Experimentally, BeSiN2 (Pna21) has a volume of 8.36 Å³/atom (diffraction). BeSiN2 in P-6m2 was studied in GGA-PBEsol, where its average volume per atom equals 9 Å³ per atom.
As measured, K2IrF6 (P-3m1) has a = 5.8, c = 4.63 Å (hexagonal, X-ray powder diffraction). K2IrF6 in P-3m1 was studied in GGA-PBEsol, where its calculated density equals 4.817 g/cm³, its ⟨dNN⟩ equals 2.140 Å, its a equals 5.773 Å, its lattice parameter c equals 4.592 Å and its average distance from the Ir site to its 6 nearest neighbors equals 1.952 Å.
Within GGA-PBEsol, Lu2Ni12P7 in P-6, no. 174 ((0001) in-plane biaxial strain of +4.5%, no out-of-plane cell relaxation) is found to have a ⟨dNN⟩ of 2.338 Å, a shortest Lu nearest-neighbour distance of 2.889 Å and a longest Lu bond length in the first coordination shell of 3.323 Å.
Within optB88-vdW, CdSnO2 in P2_1/m, no. 11 (pressurized to 4 GPa) is found to have a calculated VBM–CBM gap of 0.3 eV.
InVSe4 in P2_1/c, no. 14 (spin-polarized, FM) was studied in HSE, where its largest atomic spin magnetic moment equals 2.260 Bohr magnetons.
HfSSe in P3m1 was studied in MACE-MPA-0+D3(BJ) (machine-learned potential), where its shear modulus (VRH average) equals 25.04 GPa, its VRH-averaged elastic modulus E equals 60.95 GPa, its C11 equals 132.4 GPa, its C12 equals 22.54 GPa, its C13 equals 7.54 GPa and its C33 equals 39.84 GPa.
Sn3SiO8 in R-3, no. 148 was studied in revPBE (remark: doubtful: it includes the strain energy of another functional's geometry), where its heat of formation equals -1.5 eV atom⁻¹.
ZnMn2Te4 in Fd-3m, no. 227 was studied in PET-OMat-S (machine-learned potential), where its average volume per atom equals 27 Å³ per atom.
Within SCAN, Cd3S2Se in I-4m2, no. 119 is found to have an average volume per atom of 26 Å³ per atom.
Ge2Si9C in P3m1, no. 156 (ε_biax = +1.6% in the (0001) plane) was studied in PBE+D3, where its calculated VBM–CBM gap equals 0.0 eV.
SbO2 in Fm-3m, no. 225 was studied in r²SCAN (remark: doubtful), where its total energy with respect to the C2/c structure equals 504.9 meV/atom.
Within GGA-PBEsol, LiMnOS in R3m, no. 160 (pressurized to 8 GPa) is found to have an a of 2.951 Å, a lattice parameter c of 16.27 Å, a calculated density of 4.462 g/cm³, a ⟨dNN⟩ of 2.036 Å and an average distance from the Mn site to its 6 nearest neighbors of 2.122 Å.
Within GGA-PBEsol, NaSbF6 in Fm-3m (+0.8% uniaxial strain along [110]) is found to have a calculated density of 2.866 g/cm³, a ⟨dNN⟩ of 1.958 Å, a shortest F nearest-neighbour distance of 1.909 Å, a longest F bond length in the first coordination shell of 1.909 Å and a ⟨ε⊥⟩ of -0.309 %.
Within PET-OMat-S (machine-learned potential), hexagonal diamond Si is found to have a lowest zone-center optical phonon frequency (negative if imaginary) of 118.5 cm^-1.
MnFe2Co2Ni7 in Pmmm, no. 47 (ε_biax = -2% in the (001) plane) was studied in GGA-PBE, where its longest Fe bond length in the first coordination shell equals 2.532 Å and its relative change in the (001) interplanar spacing equals 2.367 %.
Within r²SCAN, cubic RbGeBr3 in Pm-3m, no. 221 is found to have a heat of formation of -1.3 eV atom⁻¹.